Simulation summary

Q: What does rVV10 give for trigonal Mo3SnS7Te [P3m1] (remark: without LO-TO splitting)?
A: The highest zone-center phonon is 415 cm⁻¹.

Q: What does r2SCAN give for In5As3SO2 [Pmm2]?
A: The highest zone-centre vibration of the computed cell is 509.5 cm⁻¹.

Q: What does r2SCAN give for tetragonal ordered W0.5Mo2.5Nb [I4/mmm]?
A: The resistivity from phonons at 300 K (in the basal plane) is 4.730 μΩ cm, the resistivity from phonons at 300 K (along c) is 4.903 μΩ cm, the electron-phonon coupling constant λ is 0.258 and the electrons' mean free path at 300 K is 18.80 nm.

Task: estimate the PBEsol result for MgZn2F6 [P-31m] (at 16 GPa).
Answer: lowest optical phonon at the zone centre (negative if imaginary) 20.97 cm⁻¹, mean electronic relative permittivity 2.448 and long-wavelength refractive index (mean over directions) 1.565

Task: estimate the HSE06 result for Al4P3As [P3m1].
Answer: formation energy -0.70 eV per atom

Task: estimate the PBEsol result for tetragonal SrS2 [I4/mcm] (at 1.5 GPa) (remark: without LO-TO splitting).
Answer: highest zone-center phonon 484 cm⁻¹
Experimentally, SrS2 (C2/c) has a highest zone-centre phonon of 474 cm⁻¹ (nanostructure, Raman).

Q: What does HSE06 give for rhombohedral Ti2V3Mn [R-3m]?
A: The formation energy is 0.15 eV per atom.

Task: estimate the r2SCAN result for CuHg2GaTe4 [I-42m].
Answer: lattice constant a 6.255 Å, lattice constant c 12.76 Å, density 6.952 g/cm³, mean distance to the nearest neighbour 2.663 Å and mean distance from Te to its 4 nearest neighbours 2.730 Å

Task: estimate the TPSS result for tetragonal Ca2AgIn [P4/mmm].
Answer: volume 26.8 Å³ per atom

Task: estimate the SevenNet-l3i5 (machine-learned potential) result for tetragonal Zr6CN5 [P4/mmm] (remark: without LO-TO splitting).
Answer: highest zone-center phonon 509 cm⁻¹

Q: What does PBEsol give for tetragonal LiY2AuO2Te2 [P-4m2] (remark: without LO-TO splitting)?
A: The highest zone-center phonon is 470 cm⁻¹.

Task: estimate the TASK result for triclinic Ca4SnN4 [P-1] (on the lattice of Ca4TiN4).
Answer: computed smallest direct gap 2.575 eV

Task: estimate the vdW-DF2 result for Ag2CuAuSb2 [P-4m2].
Answer: computed band gap 0.00 eV

Q: What does HSE06 give for trigonal Pd9CdIn2 [P-3m1]?
A: The formation energy is -0.53 eV per atom.

Task: estimate the PBEsol+U result for monoclinic Li2CrOBr5 [Cm].
Answer: largest spin moment on one atom 1.320 μB

Task: estimate the GW (G₀W₀@HSE06) result for Mg2ZnCd2S2Te3 [Cm].
Answer: computed band gap 2.21 eV

Task: estimate the PET-OMAD-S (machine-learned potential) result for orthorhombic CdSiPAs [I212121] (remark: without LO-TO splitting).
Answer: highest zone-center phonon 455 cm⁻¹

Task: estimate the LAK result for monoclinic Cs8AsPI2 [C2/m] (remark: doubtful: it includes the strain energy of another functional's geometry).
Answer: formation energy -0.84 eV per atom

Q: What does evGW@r2SCAN give for LiHfPtAl [F-43m]?
A: The computed smallest direct gap is 2.591 eV.

Task: estimate the PBEsol result for monoclinic Zr2NiSn [P21/m].
Answer: volume 19.5 Å³ per atom

Task: estimate the GFN1-xTB (tight binding) result for c-BP (+3% shear strain between [110] and [001]).
Answer: lowest optical phonon at the zone centre (negative if imaginary) 768.1 cm⁻¹

Q: What does HSEsol give for tetragonal TiVGe [I4/mmm] (+1% uniaxial strain along [100])?
A: The volume is 14.4 Å³ per atom.

Task: estimate the PET-OMat-S+D3(BJ) (machine-learned potential) result for trigonal CaTc2O8 [P-3m1].
Answer: volume 15.5 Å³ per atom

Task: estimate the HSE06 result for monoclinic CsRbHfBr4I2 [Cm] (remark: doubtful: it includes the strain energy of another functional's geometry).
Answer: energy of mixing from Rb2HfBr4I2 and Cs2HfBr4I2 in the C2/m structure 2.747 meV/atom

Task: estimate the vdW-DF-cx result for orthorhombic SrZrSi2O7 [Cmcm] (remark: doubtful: it includes the strain energy of another functional's geometry).
Answer: formation energy -3.18 eV per atom

Q: What does LDA give for tetragonal AgHg2GaTe4 [I-42m] (+2.4% biaxial strain in the (001) plane, other dimensions held)?
A: The energy relative to the unstrained cell is 11.23 meV/atom and the mean in-plane stress, positive in tension is 2.259 GPa.

Q: What does r2SCAN give for rhombohedral Sn5S2Se2Te [R3m] (+1.2% biaxial strain in the (10-10) plane)?
A: The computed smallest direct gap is 0.243 eV.

Task: estimate the PET-MAD-S 1.6 (machine-learned potential) result for orthorhombic ordered InP0.75Sb0.25 [Amm2] (+1.5% biaxial strain in the (100) plane, other dimensions held).
Answer: lowest optical phonon at the zone centre (negative if imaginary) 41.87 cm⁻¹

Task: estimate the r2SCAN result for orthorhombic GaAl2N3 [Imm2].
Answer: static dielectric constant 8.6

Task: estimate the r2SCAN result for Ca2Co2O5 [Ima2] (remark: not the ground state; doubtful: the cell's symmetry or starting geometry may have kept it from a lower structure).
Answer: formation energy -2.13 eV per atom

Q: What does r2SCAN give for In2AlP3 [P-3m1] (-1% biaxial strain in the (0001) plane)?
A: The resistivity from phonons at 300 K (in the basal plane) is 55.48 μΩ cm, the resistivity from phonons at 300 K (along c) is 57.94 μΩ cm, the electron-phonon coupling constant λ is 1.113 and the electrons' mean free path at 300 K is 2.580 nm.

Task: estimate the r2SCAN+D4 result for monoclinic LiCdInSe3 [Cm] (+1.2% biaxial strain in the (001) plane).
Answer: computed smallest direct gap 1.528 eV